First-principles data

## ordered CdIn$_{1.5}$Ga$_{0.5}$O$_4$ (space group R$\bar{3}$m, no. 166)
MACE-MPA-0 (machine-learned potential) results
Hill shear modulus: 46.41 GPa
VRH-averaged elastic modulus E: 124.5 GPa
stiffness matrix element C11: 210.0 GPa
stiffness matrix element C12: 105.3 GPa
stiffness matrix element C13: 86.21 GPa
stiffness matrix element C33: 207.0 GPa

## ordered In$_{0.8}$Ga$_{0.2}$P$_{0.4}$Sb$_{0.6}$ (space group R3m, no. 160), +2.4% uniaxial strain along [0001], other dimensions held
PET-OMat-S (machine-learned potential) results
elastic strain energy: 4.638 meV atom⁻¹
σ (uniaxial, tension positive): 1.979 GPa

## ordered In$_{0.5}$Ga$_{0.5}$S$_{0.5}$Se$_{0.5}$ (space group P$\bar{6}$m2, no. 187), +1.5% biaxial strain in the (0001) plane
PET-OMAD-S+D3(BJ) (machine-learned potential) results
remark: without LO-TO splitting
highest-frequency Γ mode without LO–TO splitting: 315 cm⁻¹

## Ta$_2$HfC$_3$ (space group Immm, no. 71), -1% biaxial strain in the (001) plane
LDA+SOC results
density of states within about 0.2 eV of the Fermi energy: 0.276 states/eV per atom

## CsCl-type HgLa (space group Pm$\bar{3}$m, no. 221)
PBE results
average volume per atom: 30.2 Å³ per atom
lab value: volume = 28.25 Å³/atom (diffraction)

## AgLiKI$_3$ (space group Pmm2, no. 25)
PET-MAD-S 1.6 (machine-learned potential) results
formation energy per atom: -1.24 eV/atom

## Al$_3$NAs$_2$ (space group I$\bar{4}$m2, no. 119)
PW91 results
bulk modulus B$_0$: 87 GPa

## ordered In$_{0.75}$Al$_{0.25}$Sb$_{0.75}$As$_{0.25}$ (space group R3m, no. 160)
PBE results
bulk modulus B$_0$: 42 GPa

## Al3NPSb (space group P3m1), +3% uniaxial strain along [11-20]
PBEsol results
average transverse strain: -0.788 %

## MoB$_4$ (space group Immm, no. 71), +2% biaxial strain in the (001) plane
PBE results
average volume per atom: 8.9 Å³ per atom

## wurtzite InP (space group P63mc)
PBE results
average volume per atom: 26.4 Å³ per atom
lab value: InP (F-43m): volume = 25.41 Å³/atom (diffraction)

## Ta$_2$MgBaN$_4$ (space group I$\bar{4}$m2, no. 119)
PBE results
remark: doubtful
formation energy per atom: -0.39 eV/atom

## chalcopyrite MgSiP$_2$, +1.6% uniaxial strain along [001], other dimensions held
HSE06@PBE results
calculated minimum direct energy gap: 2.034 eV
lab value: unstrained MgSiP2 (chalcopyrite, I-42d): band gap = 2.03 eV

## W3GeSi5 (space group Cm), +3% uniaxial strain along [010], other dimensions held
PET-OMAD-S (machine-learned potential) results
elastic strain energy: 15.45 meV atom⁻¹
σ (uniaxial, tension positive): 11.67 GPa

## CuCo (space group R$\bar{3}$m, no. 166), at 12 GPa
PBE results
unit-cell parameter a: 2.451 Å
lattice parameter c: 12.40 Å
calculated density: 9.459 g cm⁻³
nearest-neighbor distance averaged over all atoms: 2.451 Å
Cu-site bond length averaged over the 12 nearest neighbours: 2.478 Å

## gray selenium (Se), -3.6% biaxial strain in the (0001) plane
r²SCAN+rVV10 results
remark: doubtful: it relaxed to a cell whose proportions differ from the given one's by over 8%
average volume per atom: 25.4 Å³ per atom
lab value: unstrained Se (P3121): volume = 27.26 Å³/atom (diffraction)

## PbSbS$_2$Br (space group C2/m, no. 12)
r²SCAN+rVV10 results
directional harmonic mean hole mass ⟨1/m$_h$*⟩⁻¹: 0.819 m0
Hill shear modulus: 12.53 GPa
VRH-averaged elastic modulus E: 33.42 GPa
isotropic Poisson ratio (VRH): 0.333
longitudinal acoustic velocity (polycrystalline average): 2.998 km/s

## CdAs$_2$O$_6$ (space group P$\bar{3}$1m, no. 162), -0.75% biaxial strain in the (0001) plane
HSE06@PBE results
calculated minimum direct energy gap: 4.451 eV

## Sn$_2$HgPb$_2$Te$_5$ (space group P4mm, no. 99), at 1 GPa
r2SCAN results
unit-cell parameter a: 4.415 Å
lattice parameter c: 15.94 Å
calculated density: 7.966 g cm⁻³
nearest-neighbor distance averaged over all atoms: 3.079 Å
shortest Pb–X distance (X in the first shell): 3.069 Å
maximum distance from Pb to its first-shell neighbors: 3.483 Å

## SrAu$_4$P$_2$ (space group R$\bar{3}$m, no. 166)
MACE-MPA-0 (machine-learned potential) results
bulk modulus B$_0$: 68 GPa

## MnPd$_2$Co$_2$ (space group R3m, no. 160), +1.2% biaxial strain in the (0001) plane
PET-OMat-S (machine-learned potential) results
elastic strain energy: 2.917 meV atom⁻¹
average of the two in-plane principal stresses (tension taken as positive): 2.945 GPa

## GaMn$_2$Si (space group Pmn2$_1$, no. 31), spins alternating (100) planes
PBE results
density of states within about 0.2 eV of the Fermi energy: 0.767 states/eV per atom
largest local spin magnetic moment μ$_{spin}$: 1.749 μ_B
energy relative to the FM-initialized state: 37.07 meV per Mn atom

## rock-salt PbSe (space group Fm$\bar{3}$m, no. 225), -2% uniaxial strain along [111]
PET-OMAD-S (machine-learned potential) results
average volume per atom: 28.3 Å³ per atom
lab value: unstrained PbSe (Fm-3m): volume = 28.71 Å³/atom (diffraction)

## SnZn$_2$Hg (space group F$\bar{4}$3m, no. 216), at 2 GPa
WC results
average v$_F$: 11.55 10⁵ m/s